| Compound | Symmetry | System | Method | Remark | Result | experiment |
|---|---|---|---|---|---|---|
| CaY₂O₄ | No. 227 | - | r²SCAN | - | net magnetic moment μ 0.00 μB/atom | - |
| HoSeF | P4/nmm | - | r²SCAN | 4f moments left out | net magnetic moment μ 0.00 μB/atom | - |
| lead scandium antimonate | No. 146 | - | r2SCAN+rVV10 | - | net magnetic moment μ 0.00 μB/atom | - |
| GdFe6Ga6 | Immm | - | r²SCAN | - | mean atomic volume 14.3 A^3/atom | - |
| La5Ge3 | C2/m | no spin | r2SCAN+rVV10 | - | formation energy per atom -0.82 eV atom⁻¹ | - |
| NaCu3S2 | P-3m1 | - | HSE | - | computed direct band gap 2.41 eV; crystal density 3.47 g cm⁻³ | - |
| Rb₂OsTaO₆ | No. 225 | - | r²SCAN | - | maximum magnetic moment on an individual atom 1.17 Bohr magnetons; saturation magnetization 0.00 T; energy gain of the FM state over the most stable alternative spin configuration -194 meV per magnetic atom | - |
| LiBeH3 | Pnma | - | r²SCAN | - | crystal density 1.02 g cm⁻³; energy relative to the most stable decomposition products 115 meV per atom; cohesive energy (E_coh) 2.64 eV atom⁻¹ | - |
| thallium bismuth disulfide | No. 166 | - | HSE | - | computed band gap E_g 0.83 eV | band gap = 0.4 eV |
| LaAgSI2 | R-3m | - | r2SCAN+rVV10 | - | mean atomic volume 34.3 A^3/atom | - |
| ZrFe₄Co₈ | No. 139 | - | r²SCAN | - | formation energy per atom -0.11 eV atom⁻¹ | - |
| manganese tetraboride | No. 58 | - | r²SCAN | - | mean atomic volume 7.2 A^3/atom | MnB4 (C2/m): volume = 7.33 Å³/atom (diffraction) |